DFT results

PBEsol predicts that rock-salt yttrium monoselenide (under biaxial strain of -3% in the (001) plane, other dimensions fixed) (remark: without LO-TO splitting) has a highest-frequency Γ mode without LO–TO splitting of 254 cm⁻¹.

PBEsol predicts that BiSb (R3m) (+3% biaxial strain in the (11-20) plane) has an average in-plane stress (tensile positive) of 2.045 GPa.

PBE gives PtNiSi<sub>2</sub> (No. 31) (ε_[010] = -1.5%, uniaxial) a V/N of 13.8 A^3/atom.

PBE+D3 predicts that boron nitride (No. 216) has a V/N of 5.9 A^3/atom. Experiment gives BN (F-43m) a volume of 5.91 Å³/atom (diffraction).